Simulation summary

According to DFT (r2SCAN), an As-for-Si substitution in Cr3Si-type Mo₃Si (1 of 8 replaced) has a lattice constant a of 4.897 Å, a mean distance from the doped site to its 12 nearest neighbours of 2.757 Å and a change in volume per atom of 0.393 %.
According to DFT (PBEsol), monoclinic IrPtGeSi in Pm (-1.5% biaxial strain in the (001) plane, indexed on the ordered cell) has a density of states within about 0.4 eV of the Fermi level of 0.182 states/eV per atom.
At the DFT (PBEsol) level, Cl substituting for Te in CdHgSTe in R3m (1 in 7) shows a lattice constant a of 4.364 Å, a lattice constant c of 21.52 Å, a mean distance from the doped site to its 4 nearest neighbours of 2.906 Å and a change in volume per atom of 0.135 %.
At the PET-OMat-S (machine-learned potential) level, I substituting for S (next to 1 Mo and 2 W) in TaWMo2S8 in Pmm2 (1 in 16) (remark: doubtful: it includes the strain energy of another functional's geometry) shows a substitution energy of 1.60 eV.
According to DFT (r2SCAN), orthorhombic WP₂(010) in Cmc2₁ (film thickness 5.6 Å) has a density of states within about 0.2 eV of the Fermi level of 0.667 states/eV per atom.
According to DFT (PBE), CrAsBr in R3m has a largest spin moment on one atom of 2.506 μB.
At the hybrid DFT (HSE06) level, wurtzite HgS in P63mc shows a calculated smallest direct gap of 0.498 eV. Measurements on HgS (P3221) find a band gap of 2.0 eV.
At the DFT (PBEsol) level, monoclinic ZnCd in C2/m shows a density of 8.193 g/cm³, a mean distance to the nearest neighbour of 2.724 Å, a lattice constant a of 11.61 Å, a lattice constant b of 2.797 Å, a lattice constant c of 4.769 Å and a β of the conventional cell of 111.4 °.
According to DFT (PBEsol), a Pb-for-Na substitution in monoclinic NaFeO₂ in C2/m (1 of 8 replaced) has a lattice constant a of 5.351 Å, a lattice constant b of 3.010 Å, a lattice constant c of 5.669 Å, a mean distance from the doped site to its 6 nearest neighbours of 2.426 Å and a change in volume per atom of 3.048 %.
At the HSE06@PBE level, monoclinic HfSiO₄(001) in P2₁/c (film thickness 10.0 Å) shows an ionization potential of 7.16 eV.
At the DFT (LDA) level, MoReSn2S8 in P3m1 shows a density of states within about 0.4 eV of the Fermi level of 0.251 states/eV per atom.
According to WC, diamond cubic Si in Fd3̄m has a highest zone-centre vibration of the computed cell of 516.4 cm⁻¹.
At the PW91 level, rocksalt SnTe shows a calculated gap between filled and empty levels of 0.000 eV.
According to DFT (PBE), a Cl-for-Te substitution in NaCl-type InTe (1 of 16 replaced) has a lattice constant a of 6.298 Å, a mean distance from the doped site to its 6 nearest neighbours of 3.179 Å and a change in volume per atom of 0.509 %.
According to PBE+D3, a (110)-cut slab of ZnSe (≈12 Å thick, Se → Te substitution at the outermost Se sites) has an electron affinity of 3.52 eV.
According to DFT (PBE), hcp Co(0001) in P6₃/mmc (film thickness 9.9 Å) has a net magnetic moment of 1.66 μB per atom.
According to DFT (PBE), rhombohedral Sc₂O₃ in R3̄c has a lattice constant a of 5.356 Å, a lattice constant c of 14.31 Å, a density of 3.865 g/cm³, a mean distance to the nearest neighbour of 2.072 Å and a shortest distance between two atoms of 2.072 Å. In experiments on Sc2O3 (cubic, Ia-3), the density is 3860 kg/m³.
At the PET-OMat-S (machine-learned potential) level, a Hg-for-Al substitution in orthorhombic AlB₂P₃ in Cmc2₁ (1 of 12 replaced) shows a substitution energy of 2.07 eV.
At the PW91 level, Te substituting for I in Na3Cl2I in P-3m1 (under +2.4% of biaxial strain in the (0001) plane (on the ordered crystal's own axes), 1 in 4) (remark: doubtful: the moment doesn't fit the electron count, so bands are partly filled on this k-mesh) shows a net spin moment of the cell of 0.778 μB and a largest spin moment on one atom of 0.547 μB.
According to rev-vdW-DF2, a 2D form of monoclinic Sb₄S₃Te₃ in Cm (1L) (remark: doubtful: it includes the strain energy of another functional's geometry) has a formation energy of -0.13 eV per atom.
At the PBE+D3 level, the (11-20) surface of CdHgSSe in R3m (4.2 Å film) shows a surface energy of 0.39 J/m².
According to DFT (r2SCAN), monoclinic Cd₂Hg₃ZnSe₆ in Cm has a lattice constant a of 22.38 Å, a lattice constant b of 4.291 Å, a lattice constant c of 7.042 Å and a β of the conventional cell of 90.12 °.
At the PET-OMAD-S (machine-learned potential) level, orthorhombic CsCNS(100) in Pnma (film thickness 8.2 Å) shows a surface energy of 0.09 J/m².
According to rVV10, rhombohedral Mo₂N(101̄1) in R3̄m (film thickness 12.3 Å) has a work function of 4.30 eV. As measured, Mo2N (phase not stated) has a work function of 5.33 eV.